{"compound": "AlCoF6", "space_group": "R-3", "method": "PBEsol", "volume per atom [Å3/atom]": 11.6}
{"compound": "Ga6P4AsSb", "space_group": "P3m1", "method": "GFN1-xTB (tight binding)", "volume per atom [Å3/atom]": 23.7}
{"compound": "Cs3H2F", "space_group": "P-3m1", "method": "vdW-DF-cx", "heat of formation [eV per atom]": -1.29}
{"compound": "Hf3TiC2N2", "space_group": "P-6m2", "method": "LDA", "calculated band-gap energy [eV]": 0.00}
{"compound": "Sc2PtPd", "space_group": "Fm-3m", "method": "PBEsol", "bulk resistivity at room temperature [μΩ cm]": 16.0}
{"compound": "In3PAsSb", "space_group": "P3m1", "method": "PBEsol", "remark": "without LO-TO splitting", "ω_max(Γ) [cm^-1]": 299}
{"compound": "MoO3", "space_group": "P6_3", "method": "LDA", "volume per atom [Å3/atom]": 11.7, "observed": "MoO3 (Pnma): volume = 12.68 Å³/atom (293 K, diffraction)"}
{"compound": "Fe4AlGe3", "space_group": "Im-3m", "method": "HSE06", "speed of sound (shear waves, polycrystal) [km/s]": 3.496, "elastic Debye temperature θD [K]": 519.9}
{"compound": "YAlCO", "space_group": "P6_3mc", "method": "MS-B86bl", "heat of formation [eV per atom]": -1.66}
{"compound": "BaPdPt2O6", "space_group": "Cmmm", "method": "r2SCAN", "remark": "without LO-TO splitting", "ω_max(Γ) [cm^-1]": 675}
{"compound": "BeZnTe2", "space_group": "P-4m2", "system": "+1.6% uniaxial strain along [110]", "method": "r2SCAN", "calculated band-gap energy [eV]": 2.07}
{"compound": "GaAsO4", "space_group": "F-43m", "method": "PET-OMAD-S (machine-learned potential)", "bulk modulus B [GPa]": 99}
{"compound": "TiSnO4", "space_group": "Cmmm", "method": "PBEsol", "calculated band-gap energy [eV]": 1.72}
{"compound": "HfSiGe2O8", "space_group": "Cmmm", "method": "r²SCAN+SOC", "electron band mass [m_0]": 0.36}
{"compound": "Ga3AlP2Sb2", "space_group": "P3m1", "method": "PBEsol", "heat of formation [eV per atom]": -0.21}
{"compound": "ZnGa2S4", "space_group": "C2/m", "method": "rVV10", "calculated band-gap energy [eV]": 0.66}
{"compound": "Cs6OTe2", "space_group": "Fm-3m", "method": "HSE06", "calculated band-gap energy [eV]": 2.36}
{"compound": "BaSbO3", "space_group": "P-1", "method": "PBEsol", "remark": "doubtful", "electron band mass [m_0]": 0.28}
{"compound": "Zn5Se2Te3", "space_group": "R3m", "method": "LDA", "calculated band-gap energy [eV]": 0.68}
{"compound": "Au2InSn", "space_group": "I-4m2", "system": "using the Au2PdSn cell parameters", "method": "PBEsol", "D(E) averaged from about 0.2 eV below to about 0.2 eV above EF [states/eV per atom]": 0.338, "mean Fermi velocity ⟨vF⟩ [10⁵ m/s]": 10.72, "ħω_p (directional average) [eV]": 8.195, "bare in-plane plasma frequency ωp,ab [eV]": 8.365, "ħω_p,c [eV]": 7.842, "ρ0λ averaged over transport directions [10⁻¹⁶ Ω m²]": 8.546}
{"compound": "NaIn3P2Te2", "space_group": "P-4m2", "method": "r²SCAN+D3(BJ)", "calculated Eg (direct) [eV]": 0.932}
{"compound": "MgAu2S4", "space_group": "I4_1/a", "method": "r²SCAN+D3(BJ)", "remark": "doubtful: it includes the strain energy of another functional's geometry", "heat of formation [eV per atom]": -0.57}
{"compound": "In2AlP2As", "space_group": "P3m1", "method": "PET-OMat-S (machine-learned potential)", "remark": "without LO-TO splitting", "ω_max(Γ) [cm^-1]": 413}
{"compound": "MgAl2Se4", "space_group": "P-42m", "method": "PBEsol+D3(BJ)", "remark": "doubtful", "hole effective mass (harmonic mean over directions) [m_0]": 0.881}